Compound, Symmetry, System, Theory, Remark, Result, expt.
Mg4S3Te, P3m1, -, PBEsol, -, mass per unit volume 2.675 g cm⁻³; mean nearest-neighbour distance 2.482 Å; lattice parameter along the a axis 4.131 Å; c 13.49 Å; average nearest-neighbor distance at the 4-coordinate Mg site 2.536 Å, -
4H-carbon, -, -, WC, -, bulk modulus B0 445 GPa, "C (diamond, Fd-3m): bulk modulus 442 GPa (ultrasonic measurement)"
Ga₅AsSb₄, #123, -, LAK, doubtful: it includes the strain energy of another functional's geometry, formation enthalpy 0.41 eV per atom, -
KLaAl₂Ge₂, #25, -, PBE, -, mass per unit volume 4.089 g cm⁻³; mean nearest-neighbour distance 2.778 Å; lattice parameter along the a axis 4.327 Å; unit-cell parameter b 4.722 Å; c 7.498 Å; average nearest-neighbor distance at the 12-coordinate K site 3.453 Å, -
Zn₂GaAl₃O₈, #8, [001] axis strained uniaxially by -1%, PBE, -, effective mass of electrons 0.30 m0, -
VSn₂S₆, #164, [0001] axis strained uniaxially by -1.5%, LDA, -, average DOS within approximately ±0.2 eV of the Fermi level 0.337 states/eV per atom; spin polarisation of the electronic states near the Fermi level 81.75 %; highest spin magnetic moment among all atomic sites 1.089 μ_B, -
SnSb2Se2Te2, R-3m, "+1.6% biaxial strain in the (0001) plane, other dimensions held", LDA, -, computed energy band gap 0.00 eV, -
Ta₂MoVC₄, #166, "(0001) in-plane biaxial strain of +1.5%, no out-of-plane cell relaxation", PET-OMAD-S (machine-learned potential), -, energy relative to the unstrained structure 9.863 meV atom⁻¹; mean biaxial stress (tension positive) 10.02 GPa, -
SnSi₃O₈, #143, -, PBE, -, lowest optical-branch frequency at the BZ center (negative for an imaginary mode) -63.84 cm-1; mean electronic dielectric constant ε∞ 2.319; direction-averaged n(0) 1.523; Δn (ne − no) -0.011, -
CsBiF6, R-3, +1% biaxial strain in the (0001) plane, PBE, doubtful, c 8.439 Å, "unstrained CsBiF6 (R-3): a = 7.93, c = 8.27 Å (powder)"
GaB₂N₂P, #156, -, PW91, -, directional harmonic mean hole mass ⟨1/mh*⟩⁻¹ 0.376 m0, -
β-indium monoselenide, -, at 0.5 gigapascals, PBE+D4, without LO-TO splitting, top zone-centre optical mode 229 cm-1, "InSe (P63/mmc) at ambient pressure: highest zone-centre phonon 226.7 cm⁻¹ (single crystal, Raman)"
SnCd₂S₃, #139, -, PET-OMAD-S (machine-learned potential), without LO-TO splitting, top zone-centre optical mode 259 cm-1, -
CdZn6O7, Imm2, +2.4% biaxial strain in the (010) plane, LDA, doubtful: the gap is so narrow that the bands may be inverted, directional harmonic mean hole mass ⟨1/mh*⟩⁻¹ 0.170 m0, -
TiTaC₂, #123, [100] axis strained uniaxially by +1%, PBEsol, -, atomic volume 10.5 Å3/atom, -
Cd₂STe, #8, -, RPBE, -, computed energy band gap 0.58 eV, -
Si₃P₄, #173, -, PET-OMat-S (machine-learned potential), -, isotropic shear modulus μ (Hill approximation) 35.81 GPa; Young's modulus (Voigt–Reuss–Hill average) 92.58 GPa; energy relative to the I4̄3d phase 40.84 meV atom⁻¹; Poisson's ratio (Voigt–Reuss–Hill average) 0.293; longitudinal sound velocity vl (polycrystalline) 7.323 km s⁻¹; shear sound speed (polycrystalline) 3.965 km s⁻¹, -
Ga₂NP, #156, [0001] axis strained uniaxially by +1.2%, r²SCAN, -, "average DOS within approximately ±0.2 eV of the Fermi level 0.068 states/eV per atom; energy relative to the unstrained structure 1.791 meV atom⁻¹; uniaxial stress (+ tensile, − compressive) 3.002 GPa", -
ZnMnTe2, Pmmm, -, TPSS, -, average DOS within approximately ±0.4 eV of the Fermi level 0.252 states/eV per atom; highest spin magnetic moment among all atomic sites 4.035 μ_B, -
BaFe₂HfO₆, #146, -, SCAN, doubtful: it includes the strain energy of another functional's geometry, formation enthalpy -2.61 eV per atom, -
monoclinic hafnia, #14, "(001) in-plane biaxial strain of +2.4%, no out-of-plane cell relaxation", r²SCAN, -, effective mass of electrons 1.51 m0, -
Ga₆Se₅S, #8, -, HSE06@PBE, -, computed energy band gap 1.66 eV, -
Sc3In2N5, C2/m, -, PBEsol, -, atomic volume 11.8 Å3/atom, -
BaSrIn₂O₅, #9, -, PBE, -, atomic volume 16.8 Å3/atom, -